First-principles data

* Pt1 Sn2 [Fm3̄m, No. 225], on the lattice of PtAl2: r2SCAN meta-GGA dimensionless electron–phonon coupling λ_el-ph 0.308, electron mean free path (EMFP) at 300 K 17.70 nm
* A15 Cr₃Si: rev-vdW-DF2 volume 11.3 A^3/atom; vs experimental value: volume 11.81 Å³/atom (diffraction)
* C2 Hf1 Si1 [P3m1, No. 156]: SevenNet-0 (machine-learned potential) lowest zone-centre optic mode frequency (negative when imaginary) 156.4 cm^-1
* rutile-type MgH₂: GW (G0W0@PBE) theoretical bandgap energy 5.62 eV
* AlB2-type NbB₂ [P6/mmm, No. 191]: DFT (PBEsol) θ_D from the mean sound velocity 880.5 K; vs experimental value: Debye temperature 720 K (300 K)
* AlBN2 [P-4m2], +1.5% shear strain between [001] and [100]: r2SCAN meta-GGA m_e* 0.42 m0
* zinc-blende CdS [F4̄3m, No. 216], -2.4% biaxial strain in the (001) plane: DFT (PBEsol) direction-averaged hole mass m_h (harmonic mean) 0.258 m0, Hill shear modulus 16.61 GPa, modulus of elasticity (Hill average) 45.91 GPa, strain energy E_s 4.511 meV/atom, average of the two in-plane principal stresses (tension taken as positive) -1.172 GPa; vs experimental value: unstrained CdS (P63mc): Young's modulus 45 GPa; unstrained CdS (hexagonal, P63mc): shear modulus 15 GPa (293 K, polycrystal average from single-crystal data); unstrained CdS (phase not stated): hole mass 0.8 m_e (weighted average)
* Ge1 Mg1 N2 [I4̄2d, No. 122]: DFT (PBEsol) (remark: without LO-TO splitting) top zone-centre optical mode 736 cm^-1
* KZnP [P63/mmc]: DFT (PBEsol) theoretical density 3.159 g cm⁻³, mean nearest-neighbour (NN) spacing 2.700 Å, lattice constant a 4.042 Å, unit cell dimension c 10.06 Å, avg. NN distance at the P site (3 neighbors) 2.334 Å; vs experimental value: a = 4.09, c = 10.14 Å (diffraction)
* S1 Ti1 [P6̄m2, No. 187]: r2SCAN meta-GGA (remark: doubtful) DOS near E_F (about ±0.2 eV) 0.163 states/eV per atom
* body-centered cubic Li: r2SCAN meta-GGA dimensionless electron–phonon coupling λ_el-ph 0.432, electron mean free path (EMFP) at 300 K 12.91 nm; vs experimental value: Li (phase not stated): electron–phonon coupling constant 0.4 (recommended thermodynamic lambda)
* Au1 Li3 O1 [Pm3̄m, No. 221]: DFT (PBEsol) B_0 57 GPa
* B6 La1 [Pm3̄m, No. 221]: DFT (PBEsol) B_0 181 GPa; vs experimental value: bulk modulus 164 GPa (CaB6 type)
* Al1 As1 In2 P2 [I4̄m2, No. 119]: PET-OMAD-S (machine-learned potential) lowest zone-centre optic mode frequency (negative when imaginary) 53.27 cm^-1
* Al1 N1, -2.25% biaxial strain in the (0001) plane: PET-MAD-S 1.6+D3(BJ) (machine-learned potential) volume 10.0 A^3/atom; vs experimental value: unstrained Al1 N1 (P63mc): volume 10.43 Å³/atom (diffraction)
* Ag1 Al3 [P4/mmm, No. 123]: DFT (PBEsol) DOS near E_F (about ±0.2 eV) 0.344 states/eV per atom, Hill shear modulus 41.17 GPa, modulus of elasticity (Hill average) 107.6 GPa, elastic modulus C11 154.8 GPa, elastic modulus C12 66.90 GPa, elastic modulus C13 56.45 GPa
* B4 N1 P3 [P4̄3m, No. 215]: DFT (PBE) enthalpy of formation -0.28 eV atom⁻¹
* β-SiC, +5.4% shear strain between [001] and [110]: Vashishta (force field) strain energy E_s 12.83 meV/atom, shearing stress 7.317 GPa
* F1 Rb1 [Fm3̄m, No. 225], on the lattice of CsF: PW91 theoretical bandgap energy 5.15 eV; vs experimental value: unstrained F1 Rb1 (Fm-3m): band gap 10.0 eV (approximate value)
* Ca4 O1 Se3 [Pm3̄m, No. 221]: DFT (PBEsol) polycrystalline shear wave velocity 3.233 km s⁻¹, θ_D from the mean sound velocity 374.8 K
* Mg2ZnO3 [I4/mmm], +0.75% biaxial strain in the (001) plane: MS2 m_e* 0.29 m0
* Al2 C1 N1 Ti4 [P3̄m1, No. 164]: r2SCAN meta-GGA volume 13.5 A^3/atom
* Ti₂AlC MAX phase, +1.5% biaxial strain in the (0001) plane: r2SCAN meta-GGA resistivity ρ at 300 K 11.9 μΩ·cm; vs experimental value: unstrained Ti2AlC (P63/mmc): resistivity 22.6 μΩ cm (298 K, electrical conductivity)
* TiNbN2 [P-6m2], on the lattice of TiMoN2: DFT (PBEsol) DOS near E_F (about ±0.2 eV) 0.581 states/eV per atom, mean magnitude of the group velocity on the Fermi surface 2.597 10⁵ m/s